First-principles data

- As2Ba4S (Fd-3m): PBEsol calculated direct gap E_g,dir 0.812 eV
- orthorhombic sodium borofluoride, uniaxial [001] strain of +1.2%: PBEsol volume 12.1 Å³ per atom; vs experiment: unstrained NaBF4 (Cmcm): volume = 12.11 Å³/atom (diffraction)
- AgAuHf (I4mm): vdW-DF D(E) averaged from about 0.2 eV below to about 0.2 eV above E_F 0.608 states/eV per atom, Fermi-surface average of v_F 2.555 10⁵ m/s
- AlGaP2 (P-4m2), pressurized to 2 GPa: SCAN orientationally averaged effective hole mass (harmonic average) 0.306 m_0